compound & symmetry & system & functional & remark & result & lab value \\
\hline
As1 Br1 Zr1 & - & 2D sheet, in-plane uniaxial ε = +2.4%, ⊥ shortest lattice translation, other dimensions kept constant & LDA & doubtful & electron affinity 3.77 eV & - \\
B1 In1 P2 & R3m, no. 160 & (10-10) plane strained biaxially by +3%, remaining dimensions unchanged & LDA & - & computed energy band gap 0.00 eV & - \\
As1 Ni1 O6 V1 & Cc, no. 9 & - & HSE06 & - & computed energy band gap 3.48 eV & - \\
Ag1 Ni1 Pt2 & R-3m, no. 166 & in the NiAgCu2 lattice & PBEsol & - & average nearest-neighbor distance ⟨d_NN⟩ 2.513 Å; mean Pt-site bond distance (CN = 12) 2.609 Å & - \\
ordered HgS0.5Te0.5 & P-4m2, no. 115 & in the Cd2STe lattice & PBEsol & - & minimum optical phonon frequency ω_min at the Γ point (imaginary modes negative) 13.72 cm-1 & - \\
Ba1 Cd2 Sb2 & P-3m1, no. 164 & - & PBEsol & doubtful & average DOS within approximately ±0.2 eV of the Fermi level 0.034 states/eV per atom & - \\
Hf1 O8 Si2 Sn1 & Imm2, no. 44 & at 5 gigapascals & PBEsol & - & volume per atom 9.9 Å3/atom & - \\
PtS2 & P-3m1 & +1.6% biaxial strain in the (0001) plane, other dimensions held & PET-MAD-S 1.6+D3(BJ) (machine-learned potential) & doubtful: it relaxed to a cell whose proportions differ from the given one's by over 8%; without LO-TO splitting & highest optical phonon frequency at Γ 340 cm-1 & PtS2 (P-3m1): highest zone-centre phonon 343 cm⁻¹ (film, Raman) \\
Al6 Nb1 Ti1 & C2/m, no. 12 & -2% equibiaxial strain in (100) & LDA & - & computed energy band gap 0.00 eV & - \\
Nb3CS2 & P-3m1 & - & LDA & - & average DOS within approximately ±0.4 eV of the Fermi level 0.708 states/eV per atom & - \\
ordered MoS0.5Se1.5 & P-3m1, no. 164 & +1.6% equibiaxial strain in (0001) & GFN1-xTB (tight binding) & doubtful: it relaxed to a cell whose proportions differ from the given one's by over 8% & energy difference ΔE with respect to the unstrained lattice 4.985 meV atom⁻¹; mean in-plane stress σ_∥ (positive = tensile) 2.465 GPa & - \\
MnI2 & - & sheet, +2% uniaxial strain along a shortest lattice vector, other dimensions held & PBE & - & maximum atom-resolved spin moment 4.213 Bohr magnetons & - \\
F2 I1 N1 Ti2 & Pmmm, no. 47 & - & SevenNet-0 (machine-learned potential) & - & formation energy -2.04 eV per atom & - \\
Ta2NbWO8 & C2/m & -2.4% biaxial strain in the (001) plane & PET-OMat-S (machine-learned potential) & - & energy difference ΔE with respect to the unstrained lattice 7.157 meV atom⁻¹; mean in-plane stress σ_∥ (positive = tensile) -3.927 GPa & - \\
NaBiHf2O6 & P4/mmm & - & PBEsol & doubtful & formation energy -2.68 eV per atom & - \\
O6 Ru1 Sn1 Sr2 & I4/m, no. 87 & uniaxial strain ε = +3% along [110] & PBEsol & - & c 8.051 Å; calculated density 6.336 g/cm^3; average nearest-neighbor distance ⟨d_NN⟩ 2.110 Å; shortest Sn–neighbor distance in the first coordination shell 2.038 Å; longest center-to-vertex distance in the Sn coordination polyhedron 2.103 Å; average strain perpendicular to the loading direction -0.694 % & - \\